Calculated properties

SnSi3CGe3 (R3m); GFN1-xTB (tight binding); DOS near E_F (about ±0.2 eV): 0.119 states/eV per atom
BaAu3B2 (P6/mmm); DFT (PBEsol); basal-plane resistivity scaling figure of merit (ρ_0λ): 13.02 10⁻¹⁶ Ω m²; product of resistivity and electron mean free path along the c direction: 10.42 10⁻¹⁶ Ω m²; Poisson's ratio (Voigt–Reuss–Hill average): 0.329; speed of sound (longitudinal, polycrystalline): 4.057 km/s; isotropic aggregate V_S: 2.050 km/s; Debye temperature from elastic constants: 269.9 K
CaAuO2 (C2/m); AM05; volume per atom: 14 Å^3/atom
tetragonal MoPt2Ni intermetallic (P4/mmm); WC; DOS near E_F (about ±0.2 eV): 1.235 states/eV per atom; average band velocity magnitude at E_F: 2.745 10⁵ m/s; spin polarization ratio near the Fermi energy: 16.78 %; highest spin moment of any atom: 0.810 μB
hexagonal magnesium copper gallium germanide Mg3CuGa3Ge2 (P-62m); DFT (r2SCAN); mass density: 5.221 g/cm³; mean nearest-neighbour distance: 2.616 angstrom; lattice constant a: 6.702 angstrom; c: 4.013 angstrom; average distance from the Cu site to its 9 nearest neighbors: 2.609 angstrom
tetragonal ordered Cd0.75Zn0.25Te (I-42m); DD-RSH-CAM; calculated minimum direct band gap: 1.832 eV
trigonal PbLaSbO6 (P312); DD-r2SCANH; calculated electronic band gap: 4.7 eV
tetragonal GaCu2BS4 (I-4), +4.5% uniaxial strain along [100]; r2SCAN+SOC; volume per atom: 16 Å^3/atom
TiNbV4 (F-43m); hybrid DFT (HSE06); DOS near E_F (about ±0.2 eV): 1.587 states/eV per atom
monoclinic ordered Mg0.25Hg0.75S0.5Te0.5 (Pm), +1.6% biaxial strain in the (001) plane, other dimensions held; DFT (PBEsol); calculated electronic band gap: 0.0 eV
rhombohedral BiAlO3 (R3c), +0.8% biaxial strain in the (11-20) plane; MACE-MPA-0+D3(BJ) (machine-learned potential); volume per atom: 11 Å^3/atom
cubic BAs (F-43m), +1% biaxial strain in the (110) plane; DFT (r2SCAN); mass density: 5.103 g/cm³; mean nearest-neighbour distance: 2.079 angstrom; minimum first-shell coordination distance d_min of As: 2.079 angstrom; distance from arsenic to the furthest atom in its first coordination sphere: 2.091 angstrom; out-of-plane strain ε_⊥ for the (110) orientation: -0.250 % [observed: unstrained BAs (zincblende, F-43m): density 5.22 g/cm³ (300 K)]
tetragonal ordered Mg0.6Zn0.4Te (I-4m2), +2.25% uniaxial strain along [001], other dimensions held; hybrid DFT (HSE06); calculated electronic band gap: 2.5 eV
tetragonal lithium magnesium lead selenide Li2MgPbSe4 (I-4); SevenNet-l3i5 (machine-learned potential); elastic tensor component C44: 14.71 GPa; Poisson's ratio (Voigt–Reuss–Hill average): 0.324; speed of sound (longitudinal, polycrystalline): 3.132 km/s; isotropic aggregate V_S: 1.599 km/s; Debye temperature from elastic constants: 176.5 K
Cd2Zn2Se3Te (Pm), +6.75% shear strain between [001] and [010]; DFT (r2SCAN); lowest optical-branch frequency at the BZ center (negative for an imaginary mode): 34.90 cm^-1
rhombohedral BiTlAuAgCl6 (R3); hybrid DFT (HSE06); calculated electronic band gap: 3.3 eV
orthorhombic CsHg2 intermetallic (Imma); hybrid DFT (HSE06) (remark: doubtful: it relaxed to a cell whose proportions differ from the given one's by over 8%); DOS near E_F (about ±0.2 eV): 0.550 states/eV per atom
monoclinic BiSrBO4 (C2/m); r2SCAN+D3(BJ)-ATM (remark: without LO-TO splitting); highest optical phonon frequency at Γ: 1325 cm^-1
cubic calcium scandium oxide Ca4Sc6O13 (I-43m); hybrid DFT (HSE06); calculated electronic band gap: 5.2 eV
face-centered cubic iridium, -2.25% uniaxial strain along [111]; DFT (LDA); basal-plane resistivity scaling figure of merit (ρ_0λ): 3.569 10⁻¹⁶ Ω m²; product of resistivity and electron mean free path along the c direction: 3.786 10⁻¹⁶ Ω m²; strain energy: 15.78 meV atom⁻¹; uniaxial tensile stress (negative in compression): -16.25 GPa
trigonal GaLi2O2F (P-3m1); DFT (r2SCAN) (remark: doubtful); m_h* (harmonic average over directions): 1.389 m0
paramontroseite VO2 (Pnma), +1.2% biaxial strain in the (010) plane; DFT (PBEsol); net magnetization: 0.3 μ_B/atom
monoclinic Hg2Cd4Se2TeS3 (C2); hybrid DFT (HSE06); calculated electronic band gap: 1.1 eV
Cu3Au-type Mn3Ge; r2SCAN+rVV10; DOS near E_F (about ±0.2 eV): 0.604 states/eV per atom; average band velocity magnitude at E_F: 2.704 10⁵ m/s; spin polarization ratio near the Fermi energy: -42.16 %; highest spin moment of any atom: 3.211 μB [observed: ordered moment 0.87 μB (powder, for Mn, saturation magnetisation per Mn)]